* O6Se2Sn in P21/c, +1.2% biaxial strain in the (100) plane: HSE06 lowest Γ-point phonon frequency excluding acoustic modes (imaginary reported as negative) 27.91 1/cm
* AlNTaTi in P-6m2: LDA mean atomic volume 13.1 Å3/atom
* Al5Si in Cmmm: OFR2 D(E) averaged from about 0.2 eV below to about 0.2 eV above EF 0.399 states/eV per atom
* vanadium(IV) telluride (VTe2) in R3m: HSE06 highest spin magnetic moment among all atomic sites 1.498 Bohr magnetons
* GeCu2O4 in Fddd, +2% biaxial strain in the (110) plane: HISS theoretical Eg (direct) 4.880 eV, highest spin magnetic moment among all atomic sites 0.791 Bohr magnetons, energy relative to the unstrained structure 4.933 meV per atom, mean biaxial stress (tension positive) 3.627 GPa; vs measured: unstrained GeCu2O4 (I41/amd): ordered moment 0.89 μB (for Cu, 2 K, neutron powder diffraction)
* Ruddlesden-Popper Ba2SnO4 in I4/mmm, +1% uniaxial strain along [001]: mBEEF energy relative to the unstrained structure 0.640 meV per atom, longitudinal stress in uniaxial tension (+) or compression (−) 1.400 GPa
* Au3Ir in I4/mmm: r2SCAN ρph(300 K) in the ab plane 17.29 μΩ-cm, c-axis electron-phonon resistivity at room temperature 22.38 μΩ-cm, dimensionless electron–phonon coupling λel-ph 0.267, electron mean free path (EMFP) at room temperature 7.542 nm
* HfMoS2Te2 in P-3m1: HSE06 D(E) averaged from about 0.2 eV below to about 0.2 eV above EF 0.349 states/eV per atom, spin polarization ratio near the Fermi energy 77.71 %, highest spin magnetic moment among all atomic sites 2.037 Bohr magnetons
* Pd3Al in I4/mcm: r2SCAN D(E) averaged from about 0.4 eV below to about 0.4 eV above EF 0.514 states/eV per atom
* Na3SSe3Ta in R3m: PBEsol lowest Γ-point phonon frequency excluding acoustic modes (imaginary reported as negative) 32.32 1/cm, mean clamped-ion dielectric constant 2.484, static refractive index n(0) averaged over directions 1.576, ne − no -0.020
* CoF6Fr in R-3: r2SCAN+rVV10 mean atomic volume 16.0 Å3/atom
* CHfNZr in I41md: optB88-vdW ΔHf -1.58 eV atom⁻¹
* Pb3SeO4I2 in Amm2: PBEsol mean atomic volume 21.4 Å3/atom
* GaPtV in F-43m: SCAN mean atomic volume 16.3 Å3/atom
* TiRhCu in C2/c, +4.5% biaxial strain in the (010) plane, other dimensions held: HSE06 D(E) averaged from about 0.2 eV below to about 0.2 eV above EF 0.357 states/eV per atom, energy relative to the unstrained structure 67.12 meV per atom, mean biaxial stress (tension positive) 15.23 GPa
* AlCuMg2S4 in I-42m: PBEsol single-crystal elastic constant C33 95.72 GPa, single-crystal elastic constant C44 30.27 GPa, maximum zone-centre vibrational frequency of the computational cell 419.7 1/cm, ν_VRH 0.350, isotropic aggregate VP 6.114 km s⁻¹, transverse wave speed cT in a polycrystalline solid 2.939 km s⁻¹
* Hf2PtH2 in I4/mmm: LDA mean atomic volume 12.0 Å3/atom
* S3Se3V2Zr in P3m1: LDA magnetic moment 0.19 Bohr magnetons per atom
* Ge2LaPdSi in I4mm: HSE06 D(E) averaged from about 0.2 eV below to about 0.2 eV above EF 0.216 states/eV per atom, G_VRH 40.87 GPa, Hill-averaged Young's modulus 108.4 GPa, single-crystal elastic constant C11 137.9 GPa, single-crystal elastic constant C12 99.29 GPa, single-crystal elastic constant C13 77.79 GPa
* HfNSTi in P63mc: PBEsol ΔHf -1.71 eV atom⁻¹
* NbPt6V3Zn2 in I4mm: SevenNet-0 (machine-learned potential) ΔHf -0.54 eV atom⁻¹
* HfO6TiZn2 in R3: PBEsol theoretical Eg (direct) 3.221 eV
* CaMgSe2 in P4/mmm: HSE06 (remark: doubtful: it includes the strain energy of another functional's geometry) ΔHf -1.74 eV atom⁻¹
* yttrium orthoniobate (YNbO4) in Cmc21, on the lattice of LaNbO4: HSE06 theoretical Eg (direct) 4.741 eV; vs measured: unstrained YNbO4 (C2/c): optical gap 4.4 eV (luminescence excitation spectrum)